Computed values

crystal & symmetry & case & theory & remark & result & expt. \\
\hline
AuAlC$_2$N$_4$ & No. 12 & - & PBE & - & a-axis lattice constant 9.767 Å; lattice parameter b 3.167 Å; lattice parameter c 6.372 Å; mass density 5.135 g cm⁻³; average distance from each atom to its closest neighbor 1.421 Å; cell angle beta (conventional cell) 94.06 deg & - \\
1T-titanium(IV) selenide & - & 2D sheet, 4 monolayers & PBE+D3(BJ) & - & electron work function 5.3 eV & - \\
δ-Al$_3$Ni$_2$ & No. 164 & (0001)-oriented surface, 9.7 Å slab & LDA & - & density of electronic states g(E) within roughly 0.2 eV on either side of the Fermi level 0.253 states/eV per atom & - \\
tetradymite-type Bi$_2$SeTe$_2$ & - & 2D sheet, 3 monolayers & r2SCAN+D3(BJ) & - & E$_{vac}$ − E$_{VBM}$ 5.3 eV & - \\
Na2CuTiS4 & P-6m2 & - & PBEsol & - & bulk elastic modulus 44 GPa & - \\
1T-titanium disulphide & - & neutral Ti interstitial ($\mathrm{Ti_{i}}$), titanium-rich, 27 atoms/cell & PBEsol & doubtful: it includes the strain energy of another functional's geometry & formation enthalpy -3.2 eV & - \\
cubic boron nitride & - & (110)-oriented surface, 12.8 Å slab & MACE-MPA-0 (machine-learned potential) & - & E$_{surf}$ 2.9 J m⁻² & - \\
WSiC$_2$ & No. 160 & (11$\bar{2}$0)-oriented surface, 6.2 Å slab & PBE & - & E$_{vac}$ − E$_{VBM}$ 4.7 eV & - \\
ilmenite magnesium titanium trioxide & - & - & SevenNet-0 (machine-learned potential) & - & mean atomic volume 11 Å3/atom & volume 10.25 Å³/atom (diffraction) \\
WSSe & No. 164 & P-on-S substitution ($\mathrm{P_{S}}$), 1 of 8 replaced & PBE+D3(BJ) & - & a-axis lattice constant 3.223 Å; lattice parameter c 12.31 Å; mean dopant-site bond length (CN = 3) 2.416 Å; ΔV/V (per-atom volumes) -0.610 % & - \\
CsKGe$_2$I$_6$ & No. 160 & - & WC & doubtful: the cell and its end members may not have kept one structure & enthalpy of mixing ΔH$_{mix}$ from the R3m end members CsGeI$_3$ and KGeI$_3$ 0.097 meV per atom & - \\
Ga$_2$PAs & No. 5 & - & PBE & - & G$_{VRH}$ 45.81 GPa; Hill-averaged Young's modulus 112.4 GPa; ν$_{VRH}$ 0.227; v$_L$ (polycrystal) 5.321 km/s; aggregate shear-wave velocity V$_S$ 3.162 km/s; Debye temperature from elastic constants 370.7 K & - \\
InN & F-43m & - & PBE & - & G$_{VRH}$ 51.40 GPa; Hill-averaged Young's modulus 135.0 GPa; elastic stiffness c11 157.7 GPa; elastic stiffness c12 102.1 GPa; elastic stiffness c44 77.52 GPa; ν$_{VRH}$ 0.313 & - \\
Na$_6$Cl$_5$I & No. 65 & neutral Na vacancy ($\mathrm{V_{Na}}$) (site 1 of 4), supercell of 24 atoms & PBE & - & cell spin magnetic moment 1 Bohr magnetons; maximum local spin moment 0.210 Bohr magnetons & - \\
InGaAsSb & No. 160 & (11$\bar{2}$0)-oriented surface, 6.4 Å slab & LDA & - & E$_{vac}$ − E$_{VBM}$ 5.0 eV & - \\
Ge$_5$Si$_7$ & No. 156 & neutral Ge vacancy ($\mathrm{V_{Ge}}$) (site 4 of 5), supercell of 36 atoms & PBE0 & - & calculated occupied-unoccupied gap 0.000 eV & - \\
wurtzite zinc monoselenide & - & (11$\bar{2}$0)-oriented surface, 6.1 Å slab & PBEsol & - & E$_{vac}$ − E$_{VBM}$ 6.1 eV & ZnSe (F-43m): ionisation energy 6.82 eV (vacuum-cleaved surface) \\
TiAu2 & I4/mmm & (001) surface, 8.5 Å film & WC & - & density of electronic states g(E) within roughly 0.2 eV on either side of the Fermi level 1.114 states/eV per atom; spin polarisation of the electronic states near the Fermi level 13.34 %; maximum local spin moment 0.132 Bohr magnetons & - \\
rock-salt titanium(III) nitride & No. 225 & (001)-oriented surface, 10.6 Å slab & PBE & - & E$_{surf}$ 1.3 J m⁻² & - \\
Mg$_2$SnZnO$_4$ & No. 65 & - & WC & - & mean atomic volume 12 Å3/atom & - \\
Pt4Se5Te3 & P3m1 & As substituting for Te (site 1 of 3), 1 in 9 & optB88-vdW & doubtful: it includes the strain energy of another functional's geometry & substitution energy E$_{sub}$ 0.0 eV & - \\
ilmenite cadmium metastannate & - & (11$\bar{2}$0)-oriented surface, 11.0 Å slab & PBEsol & - & average distance from each atom to its closest neighbor 2.069 Å; film thickness t from the outermost nuclear positions 10.10 Å; closest atom–atom distance 1.991 Å & - \\
Ga$_2$Al$_3$P$_2$As$_3$ & No. 8 & - & PET-OMat-S (machine-learned potential) & - & bulk elastic modulus 69 GPa & - \\
AuAg & R-3m & (11-20) surface, 4.4 Å film & PBE & - & density of electronic states g(E) within roughly 0.2 eV on either side of the Fermi level 0.272 states/eV per atom & - \\
ScInN$_2$ & No. 166 & neutral Sc vacancy ($\mathrm{V_{Sc}}$), +2% biaxial strain in the (0001) plane (cubic {111}), 28-atom supercell, referenced to the pure elements & MACE-MPA-0 (machine-learned potential) & - & formation enthalpy 5.0 eV & - \\
HfZrO4 & I41/a & Cu substituting for Zr, 1 in 4 & PBE & - & calculated largest E$_g$ near the Fermi energy 3.031 eV; calculated occupied-unoccupied gap 0.120 eV & - \\
zinc-blende hafnium(IV) carbide & No. 216 & (110)-oriented surface, 14.1 Å slab & PBEsol & - & calculated E$_g$ (direct) 0.366 eV & - \\
NaBiSn$_2$O$_6$ & No. 146 & - & mBJ & - & calculated largest E$_g$ near the Fermi energy 2.904 eV; calculated occupied-unoccupied gap 2.904 eV & - \\
InCu$_7$O$_4$ & No. 10 & neutral Cu vacancy ($\mathrm{V_{Cu}}$) (site 4 of 4), supercell of 24 atoms & PBE+U+D3(BJ) & doubtful & cell spin magnetic moment 0.131 Bohr magnetons; maximum local spin moment 0.017 Bohr magnetons & - \\
SnGe$_4$Se$_2$Te$_3$ & No. 8 & (010)-oriented surface, 8.2 Å slab & rSCAN & - & E$_{vac}$ − E$_{VBM}$ 4.8 eV & - \\
3C-SiC & F-43m & (110) surface, 9.3 Å film, hydrogen-capped & MACE-MPA-0 (machine-learned potential) & - & E$_{surf}$ with the bulk solid and H$_2$ molecules as reference states -0.392 J m⁻² & - \\
Na3SbS4 & I-43m & (001) surface, 14.2 Å film & HSE06@PBE & - & electron affinity (EA) 3.8 eV & - \\